DFT results

## WMo3 (Pm-3n)
r2SCAN results
volume per atom: 16.0 Å3/atom

## AuNaK2O (P4/mmm)
HSE06 results
volume per atom: 26.2 Å3/atom

## V2CaO6 (C2/m)
PBEsol results
remark: doubtful
volume per atom: 14.9 Å3/atom

## AlTe (R-3m), +0.75% biaxial strain in the (0001) plane
r2SCAN+D3(BJ) results
volume per atom: 31.7 Å3/atom

## NbAs2 (C2/m)
PET-OMat-S (machine-learned potential) results
volume per atom: 18.6 Å3/atom
expt.: volume 18.01 Å³/atom (295 K, diffraction)

## ε1-Cu3Ge (Pmmn), -1.5% biaxial strain in the (001) plane
PET-OMat-S (machine-learned potential) results
volume per atom: 12.6 Å3/atom

## BaMgAl3 (I-4m2), -1% uniaxial strain along [100]
SevenNet-l3i5 (machine-learned potential) results
volume per atom: 25.0 Å3/atom

## AgAcOSe (P4/nmm), ε_biax = +0.5% in the (110) plane
MACE-MPA-0+D3(BJ) (machine-learned potential) results
volume per atom: 20.1 Å3/atom

## Ag2CsCl3 (Immm)
HSE06 results
volume per atom: 29.3 Å3/atom

## ZnAgPd2 (Fm-3m)
HSE06 results
volume per atom: 15.3 Å3/atom

## Cu8Ge (I4/mmm)
HSE06 results
volume per atom: 12.3 Å3/atom

## Hf3P4 (I-43d)
PET-OMat-S (machine-learned potential) results
volume per atom: 17.2 Å3/atom

## wurtzite GaP, ε_biax = +3.6% in the (10-10) plane
r2SCAN results
volume per atom: 21.3 Å3/atom
expt.: unstrained GaP (F-43m): volume 20.24 Å³/atom (diffraction)

## Pt6SiGe3 (C2/m), +0.8% [100] uniaxial strain
PET-OMAD-S (machine-learned potential) results
volume per atom: 15.6 Å3/atom

## LiSrAs (P63/mmc)
optB88-vdW results
volume per atom: 24.0 Å3/atom
expt.: LiSrAs (Pnma): volume 23.13 Å³/atom (295 K, diffraction)

## NiCu2O2 (P-3m1)
r2SCAN results
volume per atom: 9.8 Å3/atom